Computed values

formula & space group & case & measured & functional & remark & magnetic moment [μB per atom] \\
\hline
CoGeTi & P-62m, hexagonal & -3.6% uniaxial strain along [11-20], other dimensions held & - & r²SCAN+rVV10 & - & 0.2 \\
perovskite FeO3Sr & - & - & saturation moment per atom = 0.7 μB (in a saturating field, 4 K, pulsed-field magnetization along [111]) & LDA & - & 0.7 \\
CoGe & Pnma, orthorhombic & on the lattice of CoSi & - & r²SCAN & - & 0.2 \\
VMoSe3Te & P3m1 & - & - & rVV10 & - & 0.2 \\
Co2Si & Fm-3m, cubic & -2% biaxial strain in the (001) plane & - & PBEsol & - & 0.2 \\
HfMoSe4 & C2/m, monoclinic & - & - & OFR2 & - & 0.0 \\
AlAu6Mo & P4/mmm, tetragonal & - & - & LDA & not the ground state & 0.1 \\
MgMn3SeTe3 & C2 & on the lattice of MgMn3STe3 & - & PBEsol & - & 0.0 \\